DFT results

formula, space group, case, functional, remark, result, measured
CdMn2Br6, P-31m, "2D sheet, thickness of 2 layers", BEEF-vdW, -, conduction-band effective mass 1.75 m0, -
Ti4VO8, C2/m, -, r2SCAN+rVV10, -, electronic DOS in a window of about ±0.4 eV centered on the Fermi energy 0.379 states/eV per atom; spin polarization P close to the Fermi level 18.37 %; maximum atom-resolved spin moment 1.542 μ_B, -
Ti2InS, R3m, "neutral In vacancy, 28-atom cell, from the pure elements", HSE06, doubtful: it includes the strain energy of another functional's geometry, E_f 2.45 eV, -
YPo, Fm-3m, -, LDA+SOC, -, electronic DOS in a window of about ±0.4 eV centered on the Fermi energy 0.688 states/eV per atom, -
ScIrCoSn, F-43m, -, SevenNet-l3i5 (machine-learned potential), -, min. optical phonon freq. at Γ (imag. as negative) 63.13 cm-1, -
Mg2Si, Fm-3m, "Nb on the Mg site, x_Nb = 2.5%", LDA, "doubtful: the moment doesn't fit the electron count, so bands are partly filled on this k-mesh", total spin moment ms of the cell 1.266 μ_B; maximum atom-resolved spin moment 0.591 μ_B, -
ordered In0.2Ga0.6Al0.2P0.8Sb0.2, Pm, -, PBEsol, -, E_f -0.29 eV/atom, -
ordered Mg0.2Zn0.8Se0.2Te0.1S0.7, Pm, -, LDA, -, conduction-band effective mass 0.15 m0, -
C15 TaV2, -, -, TM, -, electronic DOS in a window of about ±0.4 eV centered on the Fermi energy 1.418 states/eV per atom, -
PbTi3O7, P21/m, "Li substituting for Pb, 1 in 4", r2SCAN+rVV10, -, maximum atom-resolved spin moment 0.197 μ_B, -
CaIrZn2, Cmcm, -, r2SCAN, -, E_f -0.39 eV/atom, -
GeSi12C3, P1, "neutral Si-site vacancy (site 6 of 12), 32-atom simulation cell", r2SCAN, -, electronic DOS in a window of about ±0.4 eV centered on the Fermi energy 0.123 states/eV per atom, -
C14 YbOs2, -, "Lu on the Yb site, substituted fraction x = 1/12", HSE06, -, electronic DOS in a window of about ±0.4 eV centered on the Fermi energy 0.887 states/eV per atom, -
La3W2N6, I4/mmm, "neutral La interstitial, 33-atom cell, from the pure elements", HSE06, doubtful: it includes the strain energy of another functional's geometry, E_f 4.21 eV, -
ordered GaP0.875As0.125, Fmm2, "Cd on the Ga site (site 4 of 4), substituted fraction x = 1/24", PBEsol, -, theoretical widest band gap in the vicinity of the Fermi level 1.308 eV; theoretical HOMO-LUMO gap 0.000 eV, -
HfTi5C3, C2/m, "neutral C vacancy (site 4 of 4), 36-atom cell, from the pure elements", SevenNet-0 (machine-learned potential), -, E_f 2.33 eV, -
ScPdGa, -, "(001) slab, about 8 Å thick, with indium in place of the outermost gallium", optPBE-vdW, -, electronic DOS in a window of about ±0.2 eV centered on the Fermi energy 0.904 states/eV per atom, -
tetragonal BiOCl, P4/nmm, "sheet, 2 layers", r2SCAN+D3(BJ), -, EA 4.64 eV, -
LaAg2Zn(11-20) slab, R-3m, 9.1 Å thick, r2SCAN, -, electronic DOS in a window of about ±0.2 eV centered on the Fermi energy 0.738 states/eV per atom, -
Li2MgTiO4(100) slab, I-4m2, 10.1 Å thick, SOGGA, -, ionisation energy 5.53 eV, -
HfCr3Zn2N2, Cm, -, r2SCAN, -, theoretical density 8.131 g/cc; mean nearest-neighbour distance 2.191 Å; unit cell dimension a 27.01 Å; cell parameter along the b axis 2.979 Å; c-axis lattice parameter 5.097 Å; β (conventional cell) 100.7 deg, -
MnCo3Al4, P4/mmm, "neutral Co-site vacancy (site 2 of 2), 32-atom supercell, elemental reference states", PBEsol, -, E_f 1.33 eV, -
Ta3Mo3Al2C4, P-3m1, "neutral Mo vacancy (3-fold site), 48-atom cell", HSEsol, -, electronic DOS in a window of about ±0.4 eV centered on the Fermi energy 0.304 states/eV per atom, -
Ga5Al7, C2/m, "neutral Al-site vacancy (next to 8 Al and 4 Ga), Al-rich environment, 36 atoms per supercell", PBEsol, -, E_f 0.25 eV, -
Hf2Ta2C3(11-20) slab, R3m, 6.4 Å thick, PBEsol, -, electronic DOS in a window of about ±0.2 eV centered on the Fermi energy 0.585 states/eV per atom, -
Ba3Y4O9, R3, "Pb on the Y site (site 2 of 4), substituted fraction x = 1/8", HSE06, -, theoretical widest band gap in the vicinity of the Fermi level 2.256 eV; theoretical HOMO-LUMO gap 0.789 eV; maximum atom-resolved spin moment 0.146 μ_B, "undoped Ba3Y4O9 (R3): band gap = 5.59 eV (powder, diffuse reflectance)"
FePd7, Fm-3m, "neutral N in an interstitial position, 32-atom simulation cell", HSE12s, -, electronic DOS in a window of about ±0.4 eV centered on the Fermi energy 0.501 states/eV per atom; spin polarization P close to the Fermi level -51.36 %; total spin moment ms of the cell 22.64 μ_B; maximum atom-resolved spin moment 4.058 μ_B, -
IrGe2(110) slab, Fm-3m, 16.7 Å thick, PBEsol, -, specific surface energy 1.22 J/m², -
Ti4Al3, P6_3/m, -, PET-MAD-S 1.6 (machine-learned potential), -, min. optical phonon freq. at Γ (imag. as negative) 132.3 cm-1, -
Cr2Ni5Rh, I4/mmm, -, PET-OMat-S (machine-learned potential), -, isotropic shear modulus μ (Hill approximation) 103.0 GPa; isotropic Young's modulus in the Voigt–Reuss–Hill (VRH) scheme 262.8 GPa; highest zone-center phonon frequency of the computed cell 292.0 cm-1; Poisson's ratio νH in the Hill approximation 0.275; vL (polycrystal) 6.085 km/s; polycrystalline shear wave velocity 3.388 km/s, -
Ag2CdSiSe2Te2, C2, "Zn substituting for Ag, 12.5% Zn", r2SCAN, -, unit cell dimension a 13.44 Å; cell parameter along the b axis 6.157 Å; c-axis lattice parameter 6.116 Å; mean distance between the dopant and its 4 nearest neighbours 2.585 Å; per-atom volume change ΔV/V0 0.049 %, -
Ba3Ag2Sn2(010) slab, C2/m, 12.4 Å thick, MACE-MPA-0 (machine-learned potential), -, specific surface energy 0.51 J/m², -